Calculated properties

Ca2SiCO6 (R32), +1.2% biaxial strain in the (0001) plane / DFT (PBE) / lattice constant a: 5.327 Å / lattice constant c: 16.75 Å / density: 2.616 g/cm³ / mean distance to the nearest neighbour: 1.626 Å / shortest distance from C to its first shell of neighbours: 1.307 Å / longest distance from C to its first shell of neighbours: 1.307 Å
Cs2NaBiI6 (Fm-3m), +1.5% biaxial strain in the (111) plane / DFT (r2SCAN) / lattice constant a: 12.43 Å / density: 4.359 g/cm³ / mean distance to the nearest neighbour: 3.330 Å / shortest distance from Bi to its first shell of neighbours: 3.072 Å / longest distance from Bi to its first shell of neighbours: 3.072 Å / strain normal to the (111) plane: -1.367 %
demicheleite-(Br) (bismuth sulfobromide), +2.4% uniaxial strain parallel to [010] / r²SCAN+D3(BJ) / lattice constant a: 8.219 Å / lattice constant b: 4.157 Å / lattice constant c: 9.703 Å / density: 6.431 g/cm³ / mean distance to the nearest neighbour: 2.743 Å / shortest distance from S to its first shell of neighbours: 2.598 Å [lab value: BiSBr (Pnma): a = 8.155, b = 4.064, c = 9.86 Å (powder X-ray diffraction, on the paper's own axes); unstrained BiSBr (Pnma): density 6.83 g/cm³ (298 K, X-ray)]
NiLa2SiS6 (P4/mmm) / DFT (PBEsol) / lattice constant a: 4.531 Å / lattice constant c: 9.031 Å / density: 4.988 g/cm³ / mean distance to the nearest neighbour: 2.430 Å / shortest distance from S to its first shell of neighbours: 2.257 Å / longest distance from S to its first shell of neighbours: 2.266 Å
CuAg2O3 (C2/c), +3% uniaxial strain parallel to [100] / DFT (PBEsol) / lattice constant a: 11.86 Å / lattice constant b: 4.454 Å / lattice constant c: 6.620 Å / density: 6.980 g/cm³ / mean distance to the nearest neighbour: 1.979 Å / shortest distance from Cu to its first shell of neighbours: 1.906 Å
CoTeVO6 (P42nm) / PBE+U / lattice constant a: 4.620 Å / lattice constant c: 9.256 Å
NiMnP (P-62m) / DFT (PBE) / lattice constant a: 5.859 Å / lattice constant c: 3.459 Å / density: 7.007 g/cm³ / mean distance to the nearest neighbour: 2.259 Å / shortest distance from Mn to its first shell of neighbours: 2.335 Å / longest distance from Mn to its first shell of neighbours: 2.683 Å
tetrarooseveltite (bismuth arsenate), biaxial ε∥ = -2%, (001) plane / DFT (PBE) / lattice constant a: 5.056 Å / lattice constant c: 12.14 Å / density: 7.448 g/cm³ / mean distance to the nearest neighbour: 1.839 Å / shortest distance from Bi to its first shell of neighbours: 2.396 Å / longest distance from Bi to its first shell of neighbours: 2.557 Å [lab value: unstrained BiAsO4 (tetragonal, I41/a): a = 5.08, c = 11.7 Å; unstrained BiAsO4 (tetrarooseveltite, scheelite type, I41/a): density 7.64 g/cm³ (from X-ray cell)]
titanium monosilicide (TiSi) (Cmmm) / DFT-LDA / lattice constant a: 3.586 Å / lattice constant b: 4.087 Å / lattice constant c: 3.766 Å / density: 4.569 g/cm³ / mean distance to the nearest neighbour: 2.600 Å [lab value: TiSi (FeB type, Pnma): density 4.34 g/cm³]
Mo2WSi6 (C222), biaxial ε∥ = +1%, (010) plane / DFT (PBEsol) / lattice constant a: 4.625 Å / lattice constant b: 7.889 Å / lattice constant c: 6.647 Å / density: 7.453 g/cm³ / mean distance to the nearest neighbour: 2.572 Å / shortest distance from Si to its first shell of neighbours: 2.560 Å
lutetium niobate (LuNbO4) (P-4m2), under 8 GPa pressure / DFT (r2SCAN) / lattice constant a: 3.516 Å / lattice constant c: 5.234 Å / density: 8.517 g/cm³ / mean distance to the nearest neighbour: 2.065 Å / shortest distance from Nb to its first shell of neighbours: 2.002 Å / longest distance from Nb to its first shell of neighbours: 2.002 Å
Cd2SiMoO7 (Cm) / DFT (PBEsol) / lattice constant a: 6.618 Å / lattice constant b: 9.148 Å / lattice constant c: 5.070 Å / density: 5.067 g/cm³ / mean distance to the nearest neighbour: 1.797 Å / β of the conventional cell: 100.2 °
Ti3Ta4C7 (Cm) / DFT (PBEsol) / lattice constant a: 13.51 Å / lattice constant b: 3.107 Å / lattice constant c: 7.596 Å / density: 10.69 g/cm³ / mean distance to the nearest neighbour: 2.169 Å / β of the conventional cell: 112.0 °
In2Co9Tm (P6_3/mmc) / DFT (PBE) / lattice constant a: 4.937 Å / lattice constant c: 15.69 Å
Al2Co6Gd3 (Im-3m) / PBE+U / lattice constant a: 8.950 Å
CrPdGe (Pnma) / DFT (PBE) / lattice constant a: 6.211 Å / lattice constant b: 3.896 Å / lattice constant c: 7.677 Å
CuBaSeF (P4/nmm) / DFT-LDA / lattice constant a: 4.120 Å / lattice constant c: 8.930 Å / density: 6.549 g/cm³ / mean distance to the nearest neighbour: 2.522 Å [lab value: a = 4.239, c = 9.122 Å]
CuAu-ordered Ga2AsSb (P-4m2), biaxial ε∥ = +2%, (001) plane / DFT (PBEsol) / lattice constant a: 4.261 Å / lattice constant c: 5.785 Å / density: 5.314 g/cm³ / mean distance to the nearest neighbour: 2.550 Å / shortest distance from Sb to its first shell of neighbours: 2.630 Å / longest distance from Sb to its first shell of neighbours: 2.630 Å
ZrPd4AuZn2 (R-3m), at 2.5 GPa / DFT (PBE) / lattice constant a: 4.482 Å / lattice constant c: 21.97 Å / density: 11.01 g/cm³ / mean distance to the nearest neighbour: 2.704 Å / shortest distance from Zr to its first shell of neighbours: 2.660 Å / longest distance from Zr to its first shell of neighbours: 2.741 Å
Dy6Mn7Al16 (I4/mmm) / DFT (PBE) / lattice constant a: 8.896 Å / lattice constant c: 12.93 Å
HfZrO4 (I-4m2) / DFT (PBEsol) / lattice constant a: 3.991 Å / lattice constant c: 10.59 Å / density: 6.570 g/cm³ / mean distance to the nearest neighbour: 2.060 Å
Al7Ga2P3As6 (Cm), -3% uniaxial strain along [100] / DFT (PBEsol) / lattice constant a: 6.658 Å / lattice constant b: 12.02 Å / lattice constant c: 9.756 Å / density: 3.704 g/cm³ / mean distance to the nearest neighbour: 2.391 Å / shortest distance from As to its first shell of neighbours: 2.415 Å
CoFe7 (P2/m) / DFT (PBE) / lattice constant a: 2.462 Å / lattice constant b: 4.012 Å / lattice constant c: 9.327 Å / density: 8.141 g/cm³ / mean distance to the nearest neighbour: 2.455 Å / β of the conventional cell: 95.10 °
ZrTi2HfO8 (Pmm2) / DFT (PBEsol) / lattice constant a: 3.875 Å / lattice constant b: 3.889 Å / lattice constant c: 10.08 Å / density: 5.391 g/cm³ / mean distance to the nearest neighbour: 1.980 Å / shortest distance from Hf to its first shell of neighbours: 2.010 Å